Simulation summary

## CuGeY2 in Amm2
r2SCAN-L results
remark: doubtful: it includes the strain energy of another functional's geometry
ΔHf: -0.63 eV per atom

## As2Bi6La3Sb in C2/m
DFT-PBEsol results
N(E) within ~0.4 eV of EF: 0.546 states/eV per atom

## BaGaPO in P3m1
DFT-r2SCAN results
mean atomic volume: 21.8 Å^3/atom

## LaRuZnB2 in I-4m2
DFT-PBEsol results
calculated bandgap energy: 0.00 eV

## high-temperature tetragonal niobium oxyphosphate, biaxial ε∥ = +1.6%, (100) plane
HSE06+BSE results
lowest direct exciton binding energy: 1.268 eV
excitation energy of the lowest-lying bright excitonic state: 4.543 eV
BSE refractive index at 589 nm: 2.007

## AuKS in Pnma
DFT-r2SCAN results
minimum optical phonon frequency ω_min at the Γ point (imaginary modes negative): 20.25 cm⁻¹

## Sc9NiPd2 in Immm
DFT-r2SCAN results
ΔHf: -0.39 eV per atom

## InOY3 in Pm-3m
DFT-HSE06 results
remark: doubtful: it includes the strain energy of another functional's geometry
ΔHf: -1.50 eV per atom

## KGaSiSeS3 in P1
DFT-HSE06 results
mean atomic volume: 27.5 Å^3/atom

## BeZn5Te6 in P3m1
r2SCANh results
calculated bandgap energy: 2.57 eV

## Ba2BrClO2Zn in I4mm
GAM results
CBM effective mass: 0.35 m₀

## InN4Sc3 in P-43m
AM05 results
calculated bandgap energy: 2.23 eV

## Ca2GaNRh in P4/mmm
DFT-HSE06 results
N(E) within ~0.2 eV of EF: 0.446 states/eV per atom
Voigt–Reuss–Hill shear modulus: 36.96 GPa
VRH Young's modulus: 95.91 GPa
C11: 128.4 GPa
C12: 10.95 GPa
C13: 54.86 GPa

## Hf3Se5Te in P31m
r2SCAN+D3(BJ) results
ΔHf: -1.45 eV per atom

## IrTa in P4/mmm
DFT-PBEsol results
mean atomic volume: 15.6 Å^3/atom
measured: IrTa (Pmma): volume = 15.47 Å³/atom (diffraction)

## HfTa2V3C6 in P4mm
DFT-r2SCAN results
mean atomic volume: 10.4 Å^3/atom